First-principles data

Crystal; Symmetry; Case; Functional; Computed band gap [eV]; measured
ordered WS0.5Se1.5; C2/m; +4.5% shear deformation between [010] and [100]; r2SCAN+D3(BJ); 1.05; -
In2Al3Bi5; Cm; on the lattice of In2Al3Sb5; HSE03; 0.00; -
V2OTeI2; Pmm2; -; r2SCAN; 0.00; -
InAlBi2; P3m1; -; r2SCAN; 0.00; -
Ge1 S1; R3m; -1% equibiaxial strain in (0001); rev-vdW-DF2; 0.43; unstrained Ge1 S1 (Pnma): band gap = 1.59 eV (single crystal, room-temperature absorption)
SnSi3O8; C2/m; +2% uniaxial strain along [010], other dimensions held; HSE06@PBE; 4.66; -
InAl5Sb6; C222; +3.6% uniaxial strain along [100]; HSE06@PBE; 1.53; -
Ti2CO2; I-4m2; on the lattice of Ge2CO2; PBE+D3(BJ); 1.02; -